First-principles data

When CoCu₂ [#12] (lattice parameters set to IrCu₂ values) is calculated with PBEsol+SOC, the net magnetization is 0.56 Bohr magnetons per atom.
When FrKAg₂Te₂ [#164] is calculated with r2SCAN+SOC, the formation enthalpy is -0.75 eV atom⁻¹.
When indium(III) sulfide [#167] is calculated with r2SCAN+rVV10, the mean atomic volume is 22.1 Å^3/atom. As measured, In2S3 (R-3c) has a volume of 21.83 Å³/atom (diffraction).
When zinc-blende ZnSe [F-43m] (+1.5% uniaxial strain along [110]) is calculated with LDA+U, the static relative permittivity is 9.5. Experimentally, unstrained ZnSe (cubic, F-43m) has a static permittivity of 9.1 (300 K).
We ran HSE06 on Zn₂HfTiN₄ [#10] and found that its mean atomic volume is 10.5 Å^3/atom.
We ran LDA on sodium nickelate [#14] (applied [100]–[010] shear of +4.5%) and found that its net magnetization is 0.25 Bohr magnetons per atom.
We ran PBEsol on Ga3NSb2 [Cm] and found that its crystallographic density Dx is 6.012 g/cc, its mean nearest-neighbour (NN) spacing is 2.201 angstrom and its mean Sb–neighbor distance (4 nearest neighbors) is 2.632 angstrom.
We ran PBEsol on RbPtO₆Cl [#149] (+0.5% axial strain in the [0001] direction) and found that its static relative permittivity is 9.2.
When TiNb₃ [#225] is calculated with PBEsol, the stiffness matrix element C44 is 14.46 GPa, the Hill-averaged Poisson ratio is 0.438, the longitudinal sound velocity vl (polycrystalline) is 4.928 km s⁻¹, the S-wave velocity of the polycrystalline material is 1.642 km s⁻¹ and the θD^el is 215.7 K. In the lab, Ti0.25Nb0.75 (alloy, Im-3m) shows a Debye temperature of 265 K (calorimetric, low-temperature specific heat).
When Pt2Mo-type VNi₂ [#71] is calculated with HSE06 (remark: without LO-TO splitting), the ω_max(Γ) is 282 cm-1.
When gallium(III) arsenide is calculated with N12-SX, the computed minimum vertical band gap is 1.385 eV. In experiments on it, the band gap is 1.43 eV (bulk).
When Ni₂AuGa [#225] is calculated with PBEsol (remark: doubtful: the cell is unstable against strain in DFT), the stiffness matrix element C11 is 174.9 GPa, the stiffness matrix element C12 is 193.5 GPa and the stiffness matrix element C44 is 45.77 GPa.